DFT (r2SCAN) run on WMo9 [P4/mmm] finished: V/N = 15.7 A^3/atom
DFT (r2SCAN) run on CoGa2Al6 [Immm] finished: V/N = 17.0 A^3/atom
hybrid DFT (HSE06) run on Sc6Cd5Si [Cmmm] finished: V/N = 21.2 A^3/atom
BEEF-vdW run on ZrCl2Br2 [P2/c] finished: V/N = 34.1 A^3/atom
DFT (PBEsol) run on In2PAs [Pmn2_1] finished: V/N = 26.8 A^3/atom
MACE-MPA-0 (machine-learned potential) run on Ir2Co5 [C2/m] finished: V/N = 12.1 A^3/atom
DFT (PBEsol) run on Ba2Ru2AsP [Imma] finished: V/N = 27.0 A^3/atom
DFT (r2SCAN) run on Ta2W3Mo2 [R-3m] finished: V/N = 16.3 A^3/atom
r²SCAN0 run on Cs2InBiI6 [R3] (remark: doubtful) finished: V/N = 49.2 A^3/atom
DFT (PBEsol) run on HfNi2Si2 [I4/mmm] finished: V/N = 13.2 A^3/atom
DFT (PBEsol) run on Sr4MgZnSbAs3 [Cm] finished: V/N = 28.5 A^3/atom
hybrid DFT (HSE06) run on rosiaite-type calcium metaantimonate finished: V/N = 13.5 A^3/atom [measured: volume = 13.27 Å³/atom (294 K, diffraction)]
PET-OMat-S (machine-learned potential) run on Ba2ThAg2Se5 [C2/m] finished: V/N = 29.8 A^3/atom
r²SCAN+SOC run on Ta2Pt2SiGe [Pm] finished: V/N = 15.8 A^3/atom
PET-OMat-S (machine-learned potential) run on Al3BNP3 [P1] finished: V/N = 15.8 A^3/atom
DFT (PBEsol) run on PtAl3 [Pnma] finished: V/N = 16.2 A^3/atom
DFT (r2SCAN) run on CsVCl6 [C2/m] finished: V/N = 30.7 A^3/atom
DFT (r2SCAN) run on SrMn2SiGe [Cmcm] finished: V/N = 20.2 A^3/atom
DFT (PBEsol) run on Y4InSe2S [I4/mmm] finished: V/N = 23.8 A^3/atom
hybrid DFT (HSE06) run on Ba2Sr2S3O [I4/mmm] finished: V/N = 27.9 A^3/atom
r²SCAN+rVV10 run on strontium disulfide [C2/c] finished: V/N = 25.2 A^3/atom
DFT (r2SCAN) run on V9Mo [C2/m] finished: V/N = 13.5 A^3/atom
MACE-MPA-0+D3(BJ) (machine-learned potential) run on Sr2TeI2 [C2/m] finished: V/N = 40.7 A^3/atom
hybrid DFT (HSE06) run on Pb4SnTe5 [I4/mmm] finished: V/N = 34.1 A^3/atom
DFT-LDA run on MgHgS2 [Cm] finished: V/N = 23.4 A^3/atom
DFT (PBEsol) run on Fr4RbBr5 [Immm] finished: V/N = 47.6 A^3/atom
DFT (r2SCAN) run on Rh2PdPtO4 [P2/m] finished: V/N = 12.0 A^3/atom
DFT (r2SCAN) run on MoNi4 [C2/m] finished: V/N = 11.7 A^3/atom [measured: MoNi4 (I4/m): volume = 11.66 Å³/atom (diffraction)]
DFT (r2SCAN) run on InAlGaBP4 [Pm] finished: V/N = 19.4 A^3/atom
MACE-MPA-0 (machine-learned potential) run on CrCo5 [Amm2] finished: V/N = 10.8 A^3/atom
DFT (PBEsol) run on CoNi5Zn6 [Cmmm] (remark: doubtful: it relaxed to a cell whose proportions differ from the given one's by over 8%) finished: V/N = 11.5 A^3/atom
r²SCAN+D3(BJ) run on SrCa5Se6 [C2/m] finished: V/N = 26.4 A^3/atom